Q: What does PBE+U give for Na$_2$MnInF$_7$ (space group No. 46)?
A: The volume per atom is 15.0 Å3/atom.

Experimentally, unstrained CsO2 (I4/mmm) has a volume of 24.55 Å³/atom (diffraction).
Task: estimate the LDA result for tetragonal CsO$_2$ (biaxial ε$_∥$ = -1.2%, (001) plane).
Answer: volume per atom 20.4 Å3/atom

Q: What does PBE give for TiSi (space group Cmmm) (+0.5% uniaxial strain along [001])?
A: The volume per atom is 14.6 Å3/atom.

Q: What does PBE give for Pt3Se4Te2 (space group C2/m) (at 1.5 GPa)?
A: The volume per atom is 22.3 Å3/atom.

Q: What does PBE give for ordered CdSe$_{0.5}$Te$_{0.5}$ (space group No. 160) (biaxial ε$_∥$ = +2%, (0001) plane)?
A: The volume per atom is 33.7 Å3/atom.

In the lab, SnO (P4/nmm) shows a volume of 17.48 Å³/atom (diffraction).
Q: What does rVV10 give for SnO (space group No. 31)?
A: The volume per atom is 19.7 Å3/atom.

As measured, PdCu (Pm-3m) has a volume of 13.34 Å³/atom (diffraction).
Q: What does PBE give for β-PdCu?
A: The volume per atom is 13.7 Å3/atom.

Task: estimate the SevenNet-l3i5 (machine-learned potential) result for Lu$_2$AlN$_3$ (space group No. 164) (at a pressure of 3 GPa).
Answer: volume per atom 11.6 Å3/atom

Task: estimate the MACE-MPA-0 (machine-learned potential) result for CoNi$_2$Al$_2$ (space group No. 139).
Answer: volume per atom 11.6 Å3/atom

Experimentally, CsCu3O2 (P-3m1) has a volume of 21.65 Å³/atom (diffraction).
Task: estimate the PBE result for CsCu$_3$O$_2$ (space group No. 164) (remark: doubtful).
Answer: volume per atom 22.5 Å3/atom

Measurements on unstrained SiC (R3m) find a volume of 10.36 Å³/atom (diffraction).
Q: What does PBE give for 4H-SiC (space group No. 186) (biaxial ε$_∥$ = -1.5%, (0001) plane)?
A: The volume per atom is 10.2 Å3/atom.

Task: estimate the PBEsol result for AuCuSn$_2$ (space group No. 156) (uniaxial [0001] strain of +2%).
Answer: volume per atom 20.5 Å3/atom

Task: estimate the CHGNet 0.3.0+D3(BJ) (machine-learned potential) result for InB$_3$P$_4$ (space group No. 215) (uniaxial [111] strain of +2.4%).
Answer: volume per atom 14.1 Å3/atom

Task: estimate the PET-OMAD-S (machine-learned potential) result for Sc4InN5 (space group R-3m) (-1% uniaxial strain along [11-20]).
Answer: volume per atom 11.4 Å3/atom

As measured, K (Im-3m) has a volume of 71.77 Å³/atom (66 K, diffraction).
Task: estimate the PBEsol result for hcp K (space group P63/mmc).
Answer: volume per atom 70.9 Å3/atom

In experiments on CuCr2S4 (Fd-3m), the volume is 16.91 Å³/atom (diffraction).
Q: What does SevenNet-0 (machine-learned potential) give for CuCr2S4 (space group Fd-3m) (started as Fd-3m)?
A: The volume per atom is 17.1 Å3/atom.

Task: estimate the PET-OMat-S (machine-learned potential) result for Si$_3$C (space group No. 160).
Answer: volume per atom 14.9 Å3/atom

Q: What does PET-OMat-S (machine-learned potential) give for NiCu$_2$Ru (space group No. 123)?
A: The volume per atom is 12.2 Å3/atom.

Q: What does PBE give for Li$_4$Sr (space group No. 194) (uniaxial [0001] strain of +1.2%)?
A: The volume per atom is 27.6 Å3/atom.

When W (Im-3m) is measured, the volume is 15.85 Å³/atom (diffraction).
Q: What does SevenNet-0 (machine-learned potential) give for bcc W?
A: The volume per atom is 16.2 Å3/atom.

Q: What does PBE give for TlGaBi$_2$ (space group No. 156)?
A: The volume per atom is 38.1 Å3/atom.

Q: What does LDA give for CoNi$_4$Si$_{10}$ (space group No. 166) (uniaxial [0001] strain of +1%)?
A: The volume per atom is 12.6 Å3/atom.

Task: estimate the MACE-MPA-0+D3(BJ) (machine-learned potential) result for Na4RuIrO6 (space group C2).
Answer: volume per atom 11.4 Å3/atom

Task: estimate the PBE result for Ga2NP (space group P3m1).
Answer: volume per atom 16.1 Å3/atom

Q: What does MACE-MPA-0 (machine-learned potential) give for Ir4GeSi3 (space group R3)?
A: The volume per atom is 13.6 Å3/atom.

Task: estimate the PW91 result for PdCd$_3$ (space group No. 221).
Answer: volume per atom 19.3 Å3/atom

Task: estimate the PBE+D3(BJ) result for VReSe$_4$ (space group No. 187).
Answer: volume per atom 19.0 Å3/atom

Q: What does PBE+U give for Co$_{11}$CuO$_{16}$ (space group No. 10)?
A: The volume per atom is 9.7 Å3/atom.

In the lab, ZrSe3 (P21/m) shows a volume of 23.89 Å³/atom (diffraction).
Task: estimate the r²SCAN+D3(BJ) result for ZrSe$_3$ (space group No. 11).
Answer: volume per atom 24.0 Å3/atom

Task: estimate the EAM (force field) result for FeNi5 (space group P-3m1) (at 4 GPa).
Answer: volume per atom 10.6 Å3/atom

Q: What does PBEsol give for Al$_2$NP (space group No. 160) (uniaxial [1$\bar{1}$00] strain of +1.6%)?
A: The volume per atom is 15.1 Å3/atom.

Task: estimate the PET-OMat-S (machine-learned potential) result for Mn$_2$CoNi (space group No. 225) (at a pressure of 6 GPa).
Answer: volume per atom 11.7 Å3/atom